First-principles data

According to r2SCAN, NbTaO₅ in P2/m (-1.2% biaxial strain in the (001) plane) (remark: doubtful) has an average electron effective mass of 1.73 m_0.
In experiments on Mn2Sr2O5 (Pbam), a = 5.523, b = 10.761, c = 3.811 Å (diffraction, on the paper's own axes). According to PBEsol, Mn₂Sr₂O₅ in Pbam (remark: not the ground state) has a unit cell dimension a of 5.486 Å, a b of 10.80 Å, a unit cell dimension c of 3.775 Å, a D_calc of 5.421 g/cm³, an average nearest-neighbor distance of 2.053 Å and a minimum distance from Mn to any other atom of 1.890 Å.
At the MACE-MPA-0 (machine-learned potential) level, BiCaO₃ in P2₁/c shows a formation energy per atom of -2.0 eV atom⁻¹.
At the HSE06@PBE level, MoW₂O₉ in Cmmm (at 7.5 GPa) shows a calculated lowest direct bandgap of 2.637 eV.
At the rSCAN level, Zn₂Cd₄S₃Se₃ in P3m1 (remark: doubtful: it includes the strain energy of another functional's geometry) shows a formation energy per atom of -0.8 eV atom⁻¹.
According to PBE, Cu4Zn4AsP3 in P-43m (+3% biaxial strain in the (001) plane, other dimensions held) has a DOS near E_F (about ±0.4 eV) of 0.104 states/eV per atom and an avg. in-plane stress (+ = tension) of 4.674 GPa.
At the PBE+U level, VCa₃LiO₆ in R-3c shows a mean atomic volume of 12 Å³ per atom.
Experimentally, FePd (CuAu type, P4/mmm) has an ordered moment of 2.9 μB (for Fe, ordered state). At the PBE level, FePd in P-6m2 shows a DOS near E_F (about ±0.2 eV) of 0.878 states/eV per atom, an average Fermi velocity of 3.465 10⁵ m/s, a spin polarisation near the Fermi level of -68.36 % and a maximum site-projected spin moment of 2.816 Bohr magnetons.
At the PBE level, NbTiN₂ in P4/mmm (+2% uniaxial strain along [100]) (remark: doubtful) shows a strain energy per atom of 3.288 meV per atom.
According to PBE, AlSbFe₂O₆ in R3 has a maximum site-projected spin moment of 3.444 Bohr magnetons.
Measurements on MgZnO2 (alloy, P63mc) find a band gap of 4.5 eV (film). At the revTPSS level, MgZnO2 in R-3m (-1.5% biaxial strain in the (0001) plane) shows a calculated lowest direct bandgap of 2.802 eV.
According to PBE, Cs₂TeI₆ in Fm-3m has a Hill-averaged Poisson ratio of 0.300, a polycrystalline longitudinal sound velocity of 2.164 km/s, a S-wave velocity of the polycrystalline material of 1.157 km/s and a Debye temperature (elastic) of 108.0 K.
At the PET-OMAD-S (machine-learned potential) level, Ta₄GeC₃ in P-43m (on the lattice of Ti4GeC3) shows a G_H of 20.69 GPa, a Young's modulus (Voigt–Reuss–Hill average) of 60.29 GPa, a single-crystal elastic constant C11 of 318.8 GPa, a single-crystal elastic constant C12 of 193.7 GPa, a single-crystal elastic constant C44 of 7.64 GPa and a Hill-averaged Poisson ratio of 0.457.
According to AM05, Sr2ZrO4 in Pbam (+0.5% biaxial strain in the (010) plane) has a calculated lowest direct bandgap of 3.477 eV.
In the lab, unstrained TiSe2 (1T high-temperature phase, P-3m1) shows a = 3.539, c = 6.008 Å (single crystal, 300 K, synchrotron single-crystal XRD). In the lab, unstrained TiSe2 (hexagonal, P-3m1) shows a density of 5.26 g/cm³. According to PBE+D3(BJ), 1T-TiSe₂ (-1% biaxial strain in the (0001) plane) has a unit cell dimension a of 3.447 Å, a unit cell dimension c of 5.889 Å, a D_calc of 5.641 g/cm³, an average nearest-neighbor distance of 2.534 Å, a distance from titanium to the closest atom in its first coordination shell of 2.534 Å and a longest Ti–X distance (X = first-shell neighbor) of 2.534 Å.
At the WC level, ordered Mg₀.₂Zn₀.₈S in R3m shows a calculated lowest direct bandgap of 2.232 eV.
According to LDA, BiCdSrF in P4/nmm has an orientationally averaged effective hole mass (harmonic average) of 0.358 m_0.
According to r2SCAN+D3(BJ), In3Ga3S2Se4 in Cm has an average electron effective mass of 0.17 m_0.
Measurements on Se (P3121) at ambient pressure find a volume of 27.26 Å³/atom (diffraction). According to PBE+D3, trigonal Se in P3221 (at 6 GPa) has a mean atomic volume of 22 Å³ per atom.
According to PBEsol, MnFeSSe in R3m (+2.4% biaxial strain in the (10-10) plane) has a unit cell dimension a of 3.447 Å, a unit cell dimension c of 16.82 Å, a D_calc of 6.247 g/cm³, an average nearest-neighbor distance of 2.336 Å, a distance from manganese to the closest atom in its first coordination shell of 2.409 Å and a longest Mn–X distance (X = first-shell neighbor) of 2.621 Å.
According to SevenNet-l3i5+D3(BJ) (machine-learned potential), Ti₂Si₃C₅ in R3m (remark: without LO-TO splitting) has a top zone-centre optical mode of 894 1/cm.
Experiment gives SiC (6H, P63mc) a band gap of 3.0 eV (300 K). According to PBEsol0, SiC in P-6m2 has a calculated energy gap of 2.2 eV.
Experimentally, MnBaSb2 (I4/mmm) has an ordered moment of 3.95 μB (for Mn, at 4 K, by neutron diffraction, on a single crystal). At the HSE06 level, MnBaSb₂ in I4/mmm shows a maximum site-projected spin moment of 4.338 Bohr magnetons.
According to PBEsol, LiInO in P4/mmm (at 5 GPa) has a DOS near E_F (about ±0.2 eV) of 0.139 states/eV per atom.